First-principles data

r²SCAN gives rhombohedral ordered ZnTe0.25Se0.75 in R3m a κ_L along a at 300 K (BTE, r2SCAN) of 12.35 W/m·K, a lattice thermal conductivity along the b axis at 300 K (BTE, r2SCAN) of 12.35 W/m·K, a lattice thermal conductivity along the c axis at 300 K (BTE, r2SCAN) of 9.80 W/m·K, a phonon mean free path at 50% cumulative lattice thermal conductivity at 300 K (BTE, r2SCAN) of 108.3 nm, a κ_L (avg., isotopically pure, 300 K, r2SCAN-BTE) of 12.04 W/m·K and a proportion of heat-carrying phonon scattering due to four-phonon interactions in an r2SCAN BTE calculation at 300 K of 16.2 %.
r²SCAN gives the (101) surface of AgSbTe in C2/m a work function of 4.99 eV.
r2SCAN+U predicts that rhombohedral Sr4MnTi3O12 in R-3m has a magnetization M of 0.00 μ_B/atom.
r²SCAN predicts that tetragonal AgCuCdSiSe4 in I-4 has a compression modulus of 60 GPa.
r²SCAN gives the (010) facet of orthorhombic YInTe3 in Ama2 a surface energy per unit area of 0.01 J/m^2.
r2SCAN+rVV10 gives monoclinic Ga2C4As2N2H16Se7 in C2/c a formation enthalpy of -0.30 eV atom⁻¹.
r²SCAN gives marcasite-type RuTe2 in Pnnm a formation enthalpy of -0.40 eV atom⁻¹. Experimentally, RuTe2 (Pa-3) has a formation enthalpy of -121.1 kJ/mol (powder, 298.15 K, Knudsen effusion mass spectrometry at 860-1030 K).
HSE06 predicts that rhombohedral Y6WO12 in R-3 has a volume of 13.4 Å^3/atom. Measurements on it find a volume of 13.48 Å³/atom (diffraction).